formula, space group, theory, computed band gap [eV], experimental value
ThCmO2(BO3), "Cm, no. 8", hybrid DFT (HSE06), 5.20, -
Cl6K2Tc, "Fm-3m, no. 225", hybrid DFT (HSE06), 3.04, -
LaNaSb, "P4/nmm, no. 129", DFT (r2SCAN), 0.00, -
Tl2PS3, P-1, hybrid DFT (HSE06), 2.57, -
NaBaAs, P63/mmc, hybrid DFT (HSE06), 1.13, -
Hg2MoP2S2, "P3m1, no. 156", hybrid DFT (HSE06), 0.32, -
BaCaP2Se6, "P21, no. 4", r2SCAN+rVV10, 2.56, -
AlSbTe, P31m, r2SCANh, 2.33, -
CdCsSb, "Cmcm, no. 63", HSEsol, 0.00, -
AuBr6CuNa2, "Cm, no. 8", hybrid DFT (HSE06), 0.36, -
BiCdIO2, "Cmcm, no. 63", hybrid DFT (HSE06), 2.42, "BiCdIO2 (alloy, I4/mmm): band gap = 2.52 eV (nanostructure, optical absorption edge)"
BrClMn, "Pmn21, no. 31", r2SCAN+U, 3.61, -
Cs2KP, "P63/mmc, no. 194", GW (G₀W₀@r2SCAN), 0.84, -
H10Hf3Si2W5, "P4mm, no. 99", DFT (r2SCAN), 0.00, -
BBe2CsF2O3, "R32, no. 155", hybrid DFT (HSE06), 7.99, optical gap = 8.23 eV (UV absorption edge)
AuTeTl, "Pmma, no. 51", r2SCAN+rVV10, 0.00, -
BaSb2, "P21/m, no. 11", hybrid DFT (HSE06), 0.00, -
LaIrIn, Pnma, DFT (r2SCAN), 0.00, -
RbCu2I3, Cmcm, hybrid DFT (HSE06), 3.60, -
BaSe3Zr, "Pnma, no. 62", r2SCAN+rVV10, 1.00, -
N6NbReY2, "P21, no. 4", DD-r2SCANH with spin-orbit coupling, 1.70, -
Cu(IO3)(OH), Pnma, hybrid DFT (HSE06), 4.11, -
Ge9Rb4, "I4mm, no. 107", hybrid DFT (HSE06), 1.78, -
Co2Hf2Sn, "P4/mbm, no. 127", DFT (r2SCAN), 0.00, -